Computed values

Q: What does HSE06 give for SrAl2O4 (space group C2)?
A: The calculated energy band gap is 5.89 eV.
Experiment gives SrAl2O4 (P21) a band gap of 6.5 eV.

Task: estimate the r2SCAN+rVV10 result for MgBe2Te3 (space group Cc).
Answer: calculated energy band gap 2.38 eV

Task: estimate the HSE06 result for FeSi2 (space group Cmce).
Answer: calculated energy band gap 1.60 eV
When FeSi2 (Cmce) is measured, the band gap is 0.85 eV (β, direct, approximate).

Task: estimate the r2SCAN+U result for Li4Ni3Mn3O12 (space group P-1).
Answer: calculated energy band gap 0.51 eV

Task: estimate the r2SCAN result for cubic perovskite RbCaF3.
Answer: calculated energy band gap 7.44 eV
In the lab, it shows a band gap of 10.9 eV.

Task: estimate the HSE06 result for Ca2BiMnO6 (space group Cmc2_1).
Answer: calculated energy band gap 3.22 eV

Q: What does HSE06 give for Ag2CdSnTe3S (space group P1)?
A: The calculated energy band gap is 0.90 eV.

Q: What does HSE06 give for cubic CaZrF6 (space group Fm-3m)?
A: The calculated energy band gap is 9.25 eV.

Q: What does HSE06 give for Mg2InSbN4 (space group Pmn2_1)?
A: The calculated energy band gap is 2.24 eV.

Task: estimate the r2SCAN result for Li4B2O5 (space group C2/c).
Answer: calculated energy band gap 5.62 eV

Q: What does HSE06 give for RbTl2GeS3 (space group C2/m)?
A: The calculated energy band gap is 2.25 eV.

Q: What does r2SCAN give for stannite-type Cu2CdSiTe4?
A: The calculated energy band gap is 0.74 eV.

Task: estimate the r2SCAN result for Sc4GeS2 (space group Cmcm).
Answer: calculated energy band gap 0.00 eV

Task: estimate the DD-r2SCANH with spin-orbit coupling result for YAG (Y3Al5O12).
Answer: calculated energy band gap 7.77 eV
Experimentally, Y3Al5O12 (Ia-3d) has a band gap of 6.5 eV.

Task: estimate the r2SCAN result for EuTl3 (space group P63/mmc).
Answer: calculated energy band gap 0.00 eV

Task: estimate the DD-RSH-CAM result for NaOCN (space group R3m).
Answer: calculated energy band gap 8.90 eV

Q: What does HSE06 give for SrO3 (space group Aea2)?
A: The calculated energy band gap is 4.48 eV.

Q: What does r2SCAN give for LaCoGe2 (space group Cmcm)?
A: The calculated energy band gap is 0.00 eV.

Q: What does r2SCAN+U give for murdochite-type Ni6MnO8 (space group Fm-3m)?
A: The calculated energy band gap is 2.36 eV.

Q: What does r2SCAN give for Zn3Al2Se6 (space group R3)?
A: The calculated energy band gap is 2.37 eV.

Q: What does HSE06 give for CaB2C2 (space group I4/mcm)?
A: The calculated energy band gap is 0.98 eV.

Task: estimate the HSE06 result for Ag3PS4 (space group Pmn2_1).
Answer: calculated energy band gap 2.21 eV
In experiments on it, the optical gap is 2.43 eV (at room temperature, by diffuse reflectance).

Q: What does r2SCAN give for HgBeTe2 (space group I-42d)?
A: The calculated energy band gap is 1.43 eV.

Q: What does r2SCAN give for Ti4C3N (space group R-3m)?
A: The calculated energy band gap is 0.00 eV.

Task: estimate the HSE06 result for CaAl12O19 (space group P63/mmc).
Answer: calculated energy band gap 6.39 eV

Q: What does HSE06 give for rock-salt RbBr (space group Fm-3m)?
A: The calculated energy band gap is 5.44 eV.
Experiment gives RbBr (Fm-3m) a band gap of 7.4 eV (rocksalt).

Task: estimate the HSE06 result for Zn3Al2Te6 (space group C2).
Answer: calculated energy band gap 2.29 eV

Q: What does r2SCAN give for CuRuO4 (space group Pnc2)?
A: The calculated energy band gap is 0.00 eV.

Q: What does r2SCAN0 give for NaSrAs3O9·3H2O (space group P-1)?
A: The calculated energy band gap is 6.90 eV.

Task: estimate the r2SCANh result for Mg3NiO4 (space group Pm-3m).
Answer: calculated energy band gap 4.52 eV

Task: estimate the r2SCAN+U+rVV10 result for Ba2Cu2O5 (space group Pna21).
Answer: calculated energy band gap 1.38 eV

Q: What does HSE06 give for zircon-type ErVO4 (remark: 4f levels left out)?
A: The calculated energy band gap is 4.48 eV.